DFT results

- Ba5Ta4O15 (P-3m1), Sc substituting for Ba (site 1 of 3), 1 in 5: DFT-HSE06 calculated widest gap near the Fermi level 4.413 eV, calculated gap between filled and empty levels 0.000 eV [experiment: undoped Ba5Ta4O15 (P-3m1): band gap = 3.98 eV (powder, UV-vis diffuse reflectance)]
- CsRbMg2Sb2 (P4mm), neutral Cs vacancy, 24-atom cell: vdW-DF3-opt2 calculated widest gap near the Fermi level 1.078 eV, calculated gap between filled and empty levels 0.000 eV
- wolframite-type ScTaO4, In replacing Ta (In_Ta), 1 in 8: MGGAC calculated widest gap near the Fermi level 3.595 eV, calculated gap between filled and empty levels 0.963 eV
- ilmenite-type ZnGeO3, Co replacing Zn (Co_Zn), 1 in 8: RS-DDH calculated widest gap near the Fermi level 4.318 eV, calculated gap between filled and empty levels 4.318 eV, net spin moment of the cell 3 μB, largest spin moment on one atom 2.674 μB
- Ba3W2O9 (R-3m), Ca substituting for Ba (site 1 of 2), 1 in 12: DD-r²SCANH calculated widest gap near the Fermi level 5.025 eV, calculated gap between filled and empty levels 5.025 eV
- Cs2LaBiSe4 (P2/m, no. 10): DFT-HSE06 calculated widest gap near the Fermi level 2.298 eV, calculated gap between filled and empty levels 2.298 eV
- Cd3HgSe2Te2 (Pm, no. 6), Cl replacing Se (Cl_Se) (next to 3 Cd and 1 Hg), 1 in 8: DFT-HSE06 calculated widest gap near the Fermi level 0.502 eV, calculated gap between filled and empty levels 0.000 eV
- wurtzite-derived BeSiN2, Se replacing Be (Se_Be), 6.25% Se: DFT-HSE06 calculated widest gap near the Fermi level 3.234 eV, calculated gap between filled and empty levels 3.234 eV
- CdSnO2 (Pmm2, no. 25): mBEEF calculated widest gap near the Fermi level 0.864 eV
- delafossite AgInO2 (R-3m, no. 166), Li replacing Ag (Li_Ag), 1 in 7: DFT-PBEsol calculated widest gap near the Fermi level 0.484 eV, calculated gap between filled and empty levels 0.484 eV [experiment: undoped AgInO2 (R-3m): optical gap = 1.9 eV (optical onset)]
- Ge2SeTe (R3m, no. 160), Bi replacing Te (Bi_Te), 1 in 7: DFT-HSE06 calculated widest gap near the Fermi level 0.508 eV, calculated gap between filled and empty levels 0.000 eV
- cubic InN, Sb replacing In (Sb_In), 1 in 16: DFT-HSE06 calculated widest gap near the Fermi level 0.203 eV, calculated gap between filled and empty levels 0.203 eV [experiment: undoped InN (zincblende, F-43m): band gap = 0.61 eV (direct)]
- Bi4Si3O12 (I-43d), Zr substituting for Bi, 1 in 8: DFT-HSE06 calculated widest gap near the Fermi level 3.714 eV, calculated gap between filled and empty levels 1.377 eV, net spin moment of the cell 1 μB, largest spin moment on one atom 0.396 μB [experiment: undoped Bi4Si3O12 (I-43d): optical gap = 4.35 eV (single crystal, transmission cut-off wavelength)]
- perovskite YGaO3 (Pnma), Ge substituting for O (4-fold site), 1 in 24: HSEsol calculated widest gap near the Fermi level 2.559 eV, calculated gap between filled and empty levels 2.559 eV
- InS (Pnnm, no. 58), C replacing S (C_S), 12.5% C: DFT-PBEsol (remark: doubtful: it relaxed to a cell whose proportions differ from the given one's by over 8%) calculated widest gap near the Fermi level 0.984 eV, calculated gap between filled and empty levels 0.000 eV [experiment: undoped InS (orthorhombic, Pnnm): band gap = 2.11 eV (single crystal, 10 K, optical absorption)]
- Ti2GeO6 (P42/mnm, no. 136), Hf replacing Ti (Hf_Ti), 1 in 8: HSEsol calculated widest gap near the Fermi level 3.072 eV, calculated gap between filled and empty levels 3.072 eV
- 2H-WTe2 (P63/mmc): PBE0 calculated widest gap near the Fermi level 1.941 eV, calculated gap between filled and empty levels 1.941 eV [experiment: WTe2 (6-layer polytype, Pmn21): band gap = 0.03 eV (film, doped, 2 layers, 10 K, ARPES)]
- RbK2LaBr6 (R3, no. 146), neutral La vacancy (V_La), 40-atom cell: DFT-HSE06 calculated widest gap near the Fermi level 3.134 eV, calculated gap between filled and empty levels 2.012 eV, net spin moment of the cell 3 μB, largest spin moment on one atom 0.379 μB
- rhombohedral perovskite LaGaO3, Cr replacing Ga (Cr_Ga), 1 in 8: DFT-HSE06 calculated widest gap near the Fermi level 5.177 eV, calculated gap between filled and empty levels 5.177 eV, net spin moment of the cell 3 μB, largest spin moment on one atom 2.561 μB [experiment: undoped LaGaO3 (orthorhombic perovskite, Pnma): band gap = 4.4 eV]
- ZnTiNb2O8 (P2, no. 3), Cd replacing Zn (Cd_Zn), 1 in 4: HISS calculated widest gap near the Fermi level 4.995 eV, calculated gap between filled and empty levels 4.995 eV
- Cs2CaMnF6 (Fm-3m): DFT-HSE06 calculated widest gap near the Fermi level 5.949 eV, calculated gap between filled and empty levels 5.949 eV, largest spin moment on one atom 4.502 μB
- ferroelectric LiNbO3, Au replacing Li (Au_Li), 1 in 8: r²SCAN+D3(BJ) calculated widest gap near the Fermi level 2.585 eV, calculated gap between filled and empty levels 2.585 eV [experiment: undoped LiNbO3 (trigonal, R3c): band gap = 4.0 eV]
- Ag2CdO4 (C2/c, no. 15), Zn replacing Cd (Zn_Cd), 1 in 4: DFT-HSE06 calculated widest gap near the Fermi level 2.211 eV, calculated gap between filled and empty levels 2.211 eV
- γ-PbGe4O9: DD-RSH-CAM calculated widest gap near the Fermi level 6.473 eV, calculated gap between filled and empty levels 6.473 eV